When vacancy-ordered double perovskite rubidium hexachlorostannate (space group Fm-3m) (uniaxial strain ∥ [001]: -1%) is calculated with DFT-r2SCAN, the volume per atom is 29.2 Å³/atom. In experiments on unstrained Rb2SnCl6 (Fm-3m), the volume is 28.94 Å³/atom (diffraction). We ran DFT-PBEsol on Cd3ZnMg2Se2Te4 (space group C2) and found that its reciprocal of the direction-averaged inverse hole effective mass is 0.247 m₀, its Hill shear modulus is 15.20 GPa, its Hill-averaged Young's modulus is 40.88 GPa, its highest phonon frequency at q = 0 for the cell used in the calculation is 269.3 cm-1, its MgZn2SeTe2–MgCd2SeTe2 mixing energy (Imm2 endmembers as reference) is 1.245 meV atom⁻¹ and its VRH Poisson's ratio is 0.345. When barium disilicide (space group P4332) (uniaxial strain ∥ [001]: +0.5%) is calculated with SevenNet-l3i5 (machine-learned potential), the E(ε) − E(0) is 0.044 meV atom⁻¹ and the uniaxial tensile stress (negative in compression) is 0.107 GPa. We ran MS0 on CsFr2I3Cl6 (space group C2/m) and found that its FrICl2–CsICl2 mixing energy (R-3m endmembers as reference) is 0.097 meV atom⁻¹. When CrNb2Ti (space group P4/mmm) is calculated with DFT-PBEsol, the N(E) within ~0.2 eV of EF is 1.494 states/eV per atom and the Fermi-surface average of vF is 3.466 10⁵ m/s. We ran DFT-r2SCAN on ordered Ga0.6In0.4Bi (space group I-4m2) (+0.8% equibiaxial strain in (100)) (remark: without LO-TO splitting) and found that its ω_max(Γ) is 183 cm-1. We ran DFT-PBEsol on CaPb3Te4 (space group Cmmm) and found that its Hill shear modulus is 24.52 GPa, its Hill-averaged Young's modulus is 61.99 GPa, its VRH Poisson's ratio is 0.264, its isotropic aggregate VP is 3.223 km/s and its polycrystalline shear wave velocity is 1.825 km/s. When B5N2P2As (space group I-4m2) is calculated with MACE-MPA-0 (machine-learned potential), the E_form is -0.15 eV atom⁻¹. When In3GaSe3S (space group R3m) (+3% shear strain between [1-100] and [0001]) is calculated with r2SCAN+D3(BJ), the E(ε) − E(0) is 0.617 meV atom⁻¹ and the shear stress τ is 0.223 GPa. We ran HISS on CdZn3Mg2Se4Te2 (space group Cm) and found that its calculated Eg is 1.85 eV. When NbWSe4 (space group Cm) (on the lattice of NbWTe4) is calculated with BEEF-vdW, the N(E) within ~0.2 eV of EF is 0.585 states/eV per atom. We ran DFT-HSE06 on Ti3C2N (space group I4/mmm) and found that its compression modulus is 291 GPa. We ran AM05 on SnNi2Pd (space group P4/mmm) and found that its Fermi-surface average of vF is 1.588 10⁵ m/s. When ordered Sc0.5Ga0.25Al0.25N (space group P2/m) is calculated with PET-OMat-S (machine-learned potential), the E_form is -1.25 eV atom⁻¹. We ran DFT-HSE06 on Au2Y3 (space group Cmmm) and found that its calculated Eg is 0.00 eV. When ordered NaAgBr1.5I0.5 (space group C2) is calculated with DFT-PBEsol, the relative permittivity εr (electronic contribution, averaged over directions) is 3.418 and the n_avg (long-wavelength limit, mean over directions) is 1.849. When Si5C3 (space group R3m) (-2% uniaxial strain along [0001]) is calculated with MACE-MPA-0 (machine-learned potential), the lowest optical phonon frequency at Γ (imaginary shown as negative) is 93.52 cm-1. When Sr2Zn2In2GaPb3 (space group C2) is calculated with DFT-r2SCAN, the volume per atom is 27.5 Å³/atom. When IrLu2MgO6 (space group R-3) is calculated with DFT-PBEsol (remark: without LO-TO splitting), the ω_max(Γ) is 686 cm-1. We ran Stillinger-Weber (force field) on cinnabar-type cadmium telluride (space group P3121) (uniaxial strain ∥ [1-100]: +1%) and found that its E(ε) − E(0) is 0.228 meV atom⁻¹ and its uniaxial tensile stress (negative in compression) is 0.230 GPa. We ran vdW-DF-cx on Ti2NbMo3N6 (space group R3) (remark: doubtful: it includes the strain energy of another functional's geometry) and found that its E_form is -1.13 eV atom⁻¹. When PbRuTaLi (space group F-43m) is calculated with PET-OMat-S (machine-learned potential), the volume per atom is 16.6 Å³/atom. We ran rSCAN on CGe2Si5 (space group P3m1) (+1.5% shear strain between [11-20] and [1-100]) and found that its N(E) within ~0.2 eV of EF is 0.057 states/eV per atom. When AlY3N4 (space group R3m) is calculated with MACE-MPA-0 (machine-learned potential), the lowest optical phonon frequency at Γ (imaginary shown as negative) is 41.92 cm-1.